DFT results

| Crystal | Space group | Case | Theory | Theoretical min. direct gap [eV] | measured |
|---|---|---|---|---|---|
| HAlO2 | No. 31 | +3% (001) biaxial strain, out-of-plane dimension fixed | GW (G0W0@PBE) | 7.989 | - |
| MgO | No. 225 | (111) biaxial strain, ε = +2% | HSE06@PBE | 6.046 | unstrained MgO (NaCl type, Fm-3m): band gap = 8.0 eV |
| cubic ZnS | - | under uniaxial strain of +1.5% in the [001] direction | HSE06@PBE | 3.353 | unstrained ZnS (sphalerite, F-43m): band gap = 3.6 eV |
| AlB3N4 | No. 215 | strained +3.38% in shear between [110] and [001] | PW91 | 3.482 | - |
| sellaite (MgF2) | - | - | DFT-HSE06 | 9.402 | band gap = 12.0 eV |
| β-Li3N | No. 194 | +3% strain along [1-100], no Poisson relaxation | PBE+D4 | 2.184 | - |
| fluorite CdF2 | - | - | PBE0@PBE | 6.445 | smallest direct gap = 8.7 eV |
| wurtzite SiC | - | under uniaxial strain of -1.2% in the [0001] direction | PBE0@PBE | 5.642 | unstrained SiC (3C, F-43m): smallest direct gap = 6.0 eV (298 K) |
| ordered Sc0.5In0.5N | No. 115 | under uniaxial strain of +2.4% in the [001] direction | WC | 1.860 | - |
| Sc2AlN3 | P-3m1 | - | DFT-PBEsol | 1.773 | - |
| AlInScN3 | No. 156 | lattice fixed to that of ScInGaN3 | GW (G0W0@PBE) | 3.245 | - |
| PtCdF6 | No. 148 | - | PBE0@PBE | 5.144 | - |
| ZB InP | - | under uniaxial strain of +2.4% in the [110] direction | GW (G0W0@PBE) | 1.036 | unstrained InP (F-43m): band gap = 1.34 eV (298 K) |
| rock salt BaTe | No. 225 | under uniaxial strain of +0.75% in the [001] direction | PBE0@PBE | 3.288 | - |
| Ga3P2Sb | I-4m2 | - | PW91+SOC | 0.348 | Ga3P2Sb (alloy, F-43m): band gap = 1.65 eV (film) |
| ordered Ga0.75Al0.25N | No. 156 | - | GW (G0W0@PBE) | 3.605 | Ga0.75Al0.25N (alloy, P63mc): band gap = 3.95 eV (film, 106 nm, 300 K, spectroscopic ellipsometry) |
| La2O2Te | No. 139 | (001) biaxial strain, ε = +3% | DFT-PBEsol | 2.187 | - |
| Li3As | No. 194 | - | GW (G0W0@PBE) | 2.633 | - |
| YAgCs2Br6 | No. 225 | - | DFT-PBEsol | 3.616 | - |
| GaSrSiH | No. 156 | (0001) biaxial strain, ε = +2.4% | DFT-PBE | 0.694 | - |
| PbRb2Cl6 | No. 225 | - | HSE06@PBE | 2.400 | - |
| Al2AsSb | P-4m2 | at 1 GPa | DFT-r2SCAN | 1.100 | - |
| Ruddlesden-Popper Ba2SnO4 | I4/mmm | -0.8% uniaxial strain along [001] | DFT-PBEsol | 3.180 | - |
| 2H-ZnSe | - | - | HSE03 | 2.274 | band gap = 2.83 eV (wurtzite, 300 K, direct) |